First-principles data

| Compound | Space group | Case | Functional | Remark | Result | lab value |
|---|---|---|---|---|---|---|
| HfSeH2 | R3m | - | HSE06 | - | computed band gap 1.11 eV | - |
| Pd2AgSb | Fm-3m | - | PBEsol | - | density of states within about 0.2 eV of the Fermi level 0.421 states/eV per atom; mean Fermi velocity 7.183 10⁵ m/s; shear modulus (Hill average) 25.12 GPa; Young's modulus (Hill average) 71.27 GPa; elastic constant C11 155.8 GPa; elastic constant C12 141.4 GPa | - |
| TiSiSb | P4/nmm | - | r²SCAN | - | resistivity at 300 K 24.0 μΩ cm | - |
| BaCaAlAu2 | I-4m2 | keeping the BaCaMgAu2 lattice | HSE06 | - | density of states within about 0.2 eV of the Fermi level 0.495 states/eV per atom | - |
| HgIn4Sb4S | R3m | - | TM | - | volume 32.9 Å³ per atom | - |
| kesterite Cu2ZnSnSe4 | I-4 | +1.5% shear strain between [110] and [001] | HISS | - | computed band gap 1.40 eV | unstrained Cu2ZnSnSe4 (kesterite, I-4): band gap = 1.0 eV (approximate value) |
| ilmenite-type MgSiO3 | - | under uniaxial strain of +4.5% in the [0001] direction | SOGGA | - | volume 9.1 Å³ per atom | unstrained MgSiO3 (R-3): volume = 8.75 Å³/atom (diffraction) |
| Mg2VO3 | C2/m | - | PBEsol | - | volume 9.3 Å³ per atom | - |
| Ba5In | P4/mmm | - | HSE12s | - | density of states within about 0.4 eV of the Fermi level 1.320 states/eV per atom | - |
| TaIrPdNi | I-4m2 | - | r²SCAN | - | density 15.75 g/cm³; mean distance to the nearest neighbour 2.707 Å; lattice constant a 3.874 Å; lattice constant c 7.562 Å; mean distance from the Pd site to its 12 nearest neighbours 2.717 Å | - |
| Cu2CdCl4 | P-42m | keeping the Cu2ZnCl4 lattice | LDA | - | computed band gap 0.90 eV | - |
| VPd2 | Cmcm | keeping the VCu2 lattice | MACE-MPA-0 (machine-learned potential) | - | lowest optical phonon at the zone centre (negative if imaginary) 148.3 cm⁻¹ | - |
| Cs2SrF4 | I4/mmm | (001)-plane biaxial strain: +1% | r²SCAN | - | lowest optical phonon at the zone centre (negative if imaginary) 22.98 cm⁻¹; mean electronic relative permittivity 2.144; long-wavelength refractive index (mean over directions) 1.464; birefringence (extraordinary less ordinary index) 0.016 | - |
| Au2CuAl | P4/mmm | keeping the Pt2CuAl lattice | r²SCAN | - | mean distance to the nearest neighbour 2.643 Å; mean distance from the Au site to its 12 nearest neighbours 2.698 Å | - |
| Hf6N2O | P-31m | at 7.5 GPa | HSE06 | without LO-TO splitting | top optical phonon 558 cm⁻¹ | - |
| Ti2WZn | Fm-3m | - | PET-OMat-S (machine-learned potential) | - | shear modulus (Hill average) 39.59 GPa; Young's modulus (Hill average) 108.7 GPa; elastic constant C11 200.2 GPa; elastic constant C12 104.3 GPa; elastic constant C13 122.4 GPa; elastic constant C33 182.5 GPa | - |
| TiMo2Se6 | P3m1 | - | rVV10 | - | volume 21.7 Å³ per atom | - |
| LaCu2InO4 | P-3m1 | - | r2SCAN+rVV10 | - | mean electron mass 0.48 electron masses | - |
| CaScCu2Pb2 | P-3m1 | (0001)-plane biaxial strain: +1.5%, cell clamped out of plane | SevenNet-0 (machine-learned potential) | - | energy relative to the unstrained cell 5.223 meV/atom; mean in-plane stress, positive in tension 2.369 GPa | - |
| Sn2PbSi | I-42d | - | HISS | - | volume 31.3 Å³ per atom | - |
| Au4AgSn3 | Pmm2 | - | r²SCAN | - | density of states within about 0.2 eV of the Fermi level 0.369 states/eV per atom | - |
| AgAlSe2 | R-3m | - | PET-OMat-S+D3(BJ) (machine-learned potential) | - | energy of formation -0.50 eV per atom | - |
| Zr3Mn3Co3Si2Ge | Imm2 | - | r²SCAN | - | volume 13.2 Å³ per atom | - |
| V2MnIr2Ru | I4mm | - | PBEsol | doubtful: the cell and its end members may not have kept one structure | energy of mixing from V2MnRu3 and V2MnIr3 in the P4/mmm structure -4.276 meV/atom | - |
| HfAuGa | F-43m | - | LDA | - | volume 19.4 Å³ per atom | - |
| Rb2K2CdBi2 | R-3m | - | r²SCAN | - | lowest optical phonon at the zone centre (negative if imaginary) 17.56 cm⁻¹; mean lattice thermal conductivity at 300 K 0.612 W/(m K); lattice thermal conductivity across the c axis at 300 K 0.632 W/(m K); lattice thermal conductivity along the c axis at 300 K 0.573 W/(m K); mean lattice thermal conductivity at 300 K with a single isotope of each element 0.613 W/(m K) | - |
| TiReSSe3 | P3m1 | - | r2SCAN+D3(BJ) | - | density of states within about 0.2 eV of the Fermi level 0.506 states/eV per atom; spin polarisation near the Fermi level 64.95 %; largest spin moment on one atom 0.585 μB | - |
| LiCdPTe4 | I-4 | - | HSE12 | - | computed smallest direct gap 2.214 eV | - |
| ZnSc2GeO6 | P-3m1 | - | MACE-MPA-0+D3(BJ) (machine-learned potential) | - | energy of formation -2.43 eV per atom | - |
| ordered W1.5Mo0.5Ru | Cmmm | - | r²SCAN | - | density of states within about 0.2 eV of the Fermi level 0.768 states/eV per atom; Drude plasma energy (mean over directions) 4.568 eV; resistivity times mean free path, ρλ (mean over directions) 10.14 10⁻¹⁶ Ω m² | - |
| ordered CaHf0.5Zr0.5GeO5 | P-1 | - | PBEsol | - | mean electron mass 0.45 electron masses | - |
| BaSr3SbBr5 | Imm2 | (010)-plane biaxial strain: -1.6% | r²SCAN | - | lattice constant a 4.706 Å; lattice constant b 8.770 Å; lattice constant c 17.89 Å; density 4.144 g/cm³; mean distance to the nearest neighbour 3.128 Å; shortest distance from Sb to its first shell of neighbours 3.218 Å | - |